Calculated properties

DFT-PBEsol run on ruthenia [P42/mnm, No. 136] finished: mean atomic volume = 10.3 Å3/atom; vs experiment: volume 10.45 Å³/atom (diffraction)
DFT-PBEsol run on lithium nitrate [R-3c, No. 167], Mn at the Li position, substituted fraction x = 1/8 finished: substitution energy E_sub = 3.05 eV
MACE-MPA-0 (machine-learned potential) run on Cl5 I1 Pb3, sheet (remark: doubtful: the cell and its end members may not have kept one structure) finished: mixing energy relative to isostructural PbI2 and PbCl2 sheets = 2.549 meV/atom
DFT-PBE run on Ca1 Cd3 [Pm-3m, No. 221], neutral Cd vacancy, 32-atom simulation cell, Cd-rich chemical potentials (remark: doubtful: it includes the strain energy of another functional's geometry) finished: ΔE_f = 0.51 eV
revTPSS run on Ge1 Se1 Sn2 Te2 [P3m1, No. 156], (11-20) facet, 4.3 Å thick finished: EA = 3.77 eV
DFT-PBE run on Be3Zn3S4Se2 [Cm] finished: heat of formation = -0.83 eV/atom
HSE06@PBE run on Al2PSb [Cm], (010) surface, 6.2 Å film (remark: doubtful: the step to a band edge, which was taken from another method's bands, may not hold here) finished: calculated E_g^dir = 0.792 eV
DFT-PBEsol run on C15b HfNi5, Pt at the Ni position (16-fold site), substituted fraction x = 1/20 finished: substitution energy E_sub = -1.09 eV
DFT-PBE run on Ca1 Mn1 Si1 [P4/nmm, No. 129], (100) facet, 7.9 Å thick finished: magnetic moment = 0.71 μB/atom
DFT (LDA) run on Co1 Mn1 Ni3 Pt3 [P-4m2, No. 115], neutral Pt-on-Co antisite defect, relative to the pure elements, supercell of 32 atoms finished: ΔE_f = 0.18 eV
DFT-PBEsol run on Si3 Sn1 [P2/m, No. 10], (100) facet, H-terminated 11.4 Å slab finished: EA = 4.01 eV
DFT-PBEsol run on Al4 As1 Ga2 P2 Sb3 [P1, No. 1] (remark: doubtful) finished: effective mass of electrons = 0.36 m_0